Computed values

Calculations on PtCu (#166) with DFT-PBEsol yield a V/N of 13.4 A^3/atom.

With hybrid DFT (HSE06), we obtain for IrCsS₂ (#160) a V/N of 22.3 A^3/atom.

With PET-OMat-S+D3(BJ) (machine-learned potential), we obtain for OsHBr6 (C2/m) a V/N of 26.9 A^3/atom.

Calculations on RhIr₂Ru₃Mo₂ (#38) with WC (remark: doubtful: it includes the strain energy of another functional's geometry) yield a formation energy per atom of -0.24 eV atom⁻¹.

With PBEsol+DMFT, we obtain for TiNiCuAl (F-43m) (at 8 GPa) a largest long-lived d-shell local moment in the paramagnetic state of 0.087 μ_B, a largest instantaneous d-shell moment m_inst of 1.632 μ_B and a quasiparticle mass renormalisation of 1.177.

With optPBE-vdW, we obtain for Ba₄Ge₃O₁₀ (#139) (under uniaxial strain of +0.75% in the [110] direction) an E_strain of 0.466 meV atom⁻¹ and a uniaxial tensile stress (negative in compression) of 1.660 GPa.

Calculations on Mo₅TiGe₂ (#115) with hybrid DFT (HSE06) yield a calculated bandgap of 0.00 eV.

Calculations on TiYN₂ (#166) with hybrid DFT (HSE06) yield an elastic constant C13 of 130.0 GPa, an elastic constant C33 of 481.1 GPa, an elastic constant C44 of 177.6 GPa, a ν_H of 0.213, a longitudinal wave velocity of the polycrystalline aggregate of 8.700 km/s and a shear sound speed (polycrystalline) of 5.253 km/s.

Calculations on Ni₂NbSi₂ (#139) with PET-OMAD-S (machine-learned potential) yield an elastic constant C44 of 78.38 GPa, a ν_H of 0.352, a longitudinal wave velocity of the polycrystalline aggregate of 6.255 km/s, a shear sound speed (polycrystalline) of 2.988 km/s and a Debye temperature from elastic constants of 428.9 K.

Calculations on Pb2ZnSe3 (Cc) (on the lattice of Cd2ZnSe3) with DFT-PBEsol (remark: without LO-TO splitting) yield a highest phonon wavenumber at q = 0 (without LO–TO splitting) of 256 1/cm.

Calculations on AlCuPt (#44) with DFT-PBEsol yield a formation energy per atom of -0.61 eV atom⁻¹.

Calculations on Au₂Ni₃Y (#191) (using the YNi₃Cu₂ cell parameters) with MACE-MPA-0 (machine-learned potential) (remark: without LO-TO splitting) yield a highest phonon wavenumber at q = 0 (without LO–TO splitting) of 358 1/cm.

With SOGGA, we obtain for M'-TaYO₄ (#13) a calculated minimum vertical band gap of 4.392 eV. As measured, TaYO4 (C2/c) has an optical gap of 5.0 eV (single crystal, absorption edge from Tauc plots of polarized transmittance).

With optB88-vdW, we obtain for SnZrO₄ (#65) (under 4 GPa pressure) a lowest zone-center optical phonon frequency (negative if imaginary) of 95.21 1/cm.

Calculations on ordered Cs₀.₅Rb₀.₅Cd₀.₅Zn₀.₅F₃ (#216) with CAM-B3LYP yield a calculated bandgap of 8.86 eV.

Calculations on Mg₂C₃ (#12) ((100) biaxial strain, ε = -1.5%) with DFT (LDA) (remark: without LO-TO splitting) yield a highest phonon wavenumber at q = 0 (without LO–TO splitting) of 1755 1/cm.

With TM, we obtain for CrB-type NiB (under uniaxial strain of -4.5% in the [010] direction) a V/N of 7.7 A^3/atom. Experimentally, unstrained NiB (Cmcm) has a volume of 8.02 Å³/atom (diffraction).

With SevenNet-l3i5+D3(BJ) (machine-learned potential), we obtain for In₂K₂As₂O (#12) a bulk elastic modulus of 24 GPa.

Calculations on ordered In₀.₅Ga₀.₅P₀.₅As₀.₅ (#160) with rev-vdW-DF2 yield a V/N of 24.7 A^3/atom.

Calculations on Ga₂InB₂P₅ (#160) with optB88-vdW (remark: doubtful: it includes the strain energy of another functional's geometry) yield a formation energy per atom of -0.07 eV atom⁻¹.

Calculations on Ti3GaC (Cmcm) (-2.4% uniaxial strain along [001]) with DFT-PBEsol yield a lowest zone-center optical phonon frequency (negative if imaginary) of 139.2 1/cm.

With DFT (r2SCAN), we obtain for orthorhombic ZnCu₂SiS₄ (under 10 GPa pressure) a lowest zone-center optical phonon frequency (negative if imaginary) of 57.04 1/cm, a one-third of the trace of the high-frequency dielectric tensor of 6.867 and a n_∞ (orientational average) of 2.620.

Calculations on WMo2S2Se4 (Cm) (+1.2% uniaxial strain along [010]) with rVV10 (remark: without LO-TO splitting) yield a highest phonon wavenumber at q = 0 (without LO–TO splitting) of 382 1/cm.

Calculations on ordered In₀.₅Al₀.₅P₀.₅As₀.₅ (#25) with DFT (r2SCAN) yield a longest In bond length in the first coordination shell of 2.607 Å.